First-principles data

ordered Ta0.5Nb0.5MoC in #156, 30% unlike-species pairs, P3m1 ordering by PET-OMat-S (machine-learned potential) -> bulk modulus K 241 GPa
ordered Si0.5Sn0.5 in #160, -1% (0001) biaxial strain by PBEsol -> unit-cell edge length a 4.196 Å, unit cell dimension c 73.04 Å, mass per unit volume 4.597 g/cc, average nearest-neighbor distance ⟨d_NN⟩ 2.578 Å, minimum first-shell distance around Sn 2.578 Å, maximum distance from Sn to its first-shell neighbors 2.607 Å
PtAg2Au3 in #99, at the lattice parameters of PtAg2Cu3 by PBE -> density of states at the Fermi level 0.253 states/eV per atom
ilmenite-type ZnSiO3 in R-3, +1.5% uniaxial strain along [1-100] by MACE-MPA-0 (machine-learned potential) -> average volume per atom 9.4 Å3/atom [experimental value: unstrained ZnSiO3 (C2/c): volume = 11.05 Å³/atom (diffraction)]
Li5AuCl6 in #12 by PET-MAD-S 1.6 (machine-learned potential) -> lowest zone-centre optic mode frequency (negative when imaginary) -111.5 1/cm
hcp elemental silver in #194, -1% (0001) biaxial strain by SCC-DFTB (tight binding) -> lowest zone-centre optic mode frequency (negative when imaginary) 38.78 1/cm
titanium trisulphide in #11, +1.5% (001) biaxial strain by GFN1-xTB (tight binding) (remark: doubtful) -> CBM effective mass 1.08 mₑ
YNiC2 in Amm2, -3% biaxial strain in the (001) plane by PBEsol -> average volume per atom 11.4 Å3/atom
In3AlGa2Se6, sheet, +4.8% biaxial strain in its plane by PBEsol -> computed band gap E_g 0.94 eV
MoSi2-type Hf2Cu, uniaxial strain ε = +1.2% along [001] by PBEsol -> mean ε_trans -0.418 %
scandium orthoaluminate in #15 by r2SCAN -> average volume per atom 9.4 Å3/atom [experimental value: ScAlO3 (Pnma): volume = 9.30 Å³/atom (283 K, diffraction)]
AlCl3 in C2/m by PBE+D3 -> CBM effective mass 1.29 mₑ
Ca2TiVO6 in #123 by r2SCAN (remark: doubtful: it includes the strain energy of another functional's geometry) -> heat of formation -3.18 eV/atom
AlNbCo6 in #123 by PBE -> total magnetic moment per atom 0.22 μB per atom
ZrTa3C4 in #12, +1% (001) biaxial strain by PBE -> mean density of states in a window of roughly ±0.4 eV centred on E_F 0.295 states/eV per atom
ordered Ge0.125Si0.875C in #156 by HSE06@PBE -> computed min. direct gap 4.394 eV
ordered InP0.8As0.2 in #82 by PBE+D3 -> heat of formation -0.25 eV/atom
titanium orthosilicate in #216 by r2SCAN -> computed band gap E_g 4.57 eV
vacancy-ordered double perovskite cesium hexachlorostannate(IV) in #225 by PBE -> bulk modulus K 9 GPa
defect chalcopyrite cadmium gallium telluride, +2.4% (001) biaxial strain by PBEsol -> average volume per atom 31.9 Å3/atom [experimental value: unstrained CdGa2Te4 (I-4): volume = 31.32 Å³/atom (diffraction)]
filled skutterudite SrFe4Sb12 by PBE -> computed gap between occupied and unoccupied bands at the sampled k-points (may overestimate the band gap, reported as 0 below 0.1 eV) 0.00 eV
Rb3CoSi4 in #59 by PBE -> heat of formation 0.06 eV/atom
FeMoPPb in Pm by PBE -> average volume per atom 16.7 Å3/atom
fcc chromium(II) hydride by LDA (remark: not the ground state; doubtful) -> largest atomic spin magnetic moment 0.000 Bohr magnetons